First-principles data

Within PBE, Ag$_{5}$CuSn$_{2}$ intermetallic in Pm (-1.5% uniaxial deformation along [100]) is found to have a lattice constant a of 5.072 Å, a lattice constant b of 4.823 Å, a lattice constant c of 6.081 Å, a density of 9.379 g/cm³, a mean distance to the nearest neighbour of 2.890 Å and a shortest distance from Sn to its first shell of neighbours of 2.854 Å.

Ga2 In2 S1 Se3 in P3m1 (+1% equibiaxial strain in (0001)) was studied in r²SCAN+D3(BJ), where its lattice constant a equals 3.879 Å, its lattice constant c equals 16.27 Å, its density equals 4.997 g/cm³, its mean distance to the nearest neighbour equals 2.528 Å, its shortest distance from Ga to its first shell of neighbours equals 2.422 Å and its longest distance from Ga to its first shell of neighbours equals 2.493 Å.

orthorhombic GeSe (+1.5% uniaxial deformation along [001]) was studied in r²SCAN+rVV10, where its lattice constant a equals 10.99 Å, its lattice constant b equals 3.783 Å, its lattice constant c equals 4.603 Å, its density equals 5.264 g/cm³, its mean distance to the nearest neighbour equals 2.558 Å and its shortest distance from Se to its first shell of neighbours equals 2.558 Å. Measurements on GeSe (orthorhombic layered, Pnma) find a = 4.44, b = 3.86, c = 10.81 Å (on the paper's own axes). Measurements on unstrained GeSe (orthorhombic, Pnma) find a density of 5.52 g/cm³.

K2NiF4-type Sr$_{2}$TiO$_{4}$ (pressurized to 4 GPa) was studied in r2SCAN, where its lattice constant a equals 3.859 Å, its lattice constant c equals 12.50 Å, its density equals 5.121 g/cm³, its mean distance to the nearest neighbour equals 2.092 Å, its shortest distance from O to its first shell of neighbours equals 1.930 Å and its longest distance from O to its first shell of neighbours equals 1.984 Å. When Sr2TiO4 (I4/mmm) at ambient pressure is measured, the density is 4.7 g/cm³. When Sr2TiO4 (tetragonal layered perovskite, I4/mmm) at ambient pressure is measured, a = 3.876, c = 12.561 Å (powder, from SrCO3 + TiO(OH)2, annealed 1100 C, X-ray diffraction).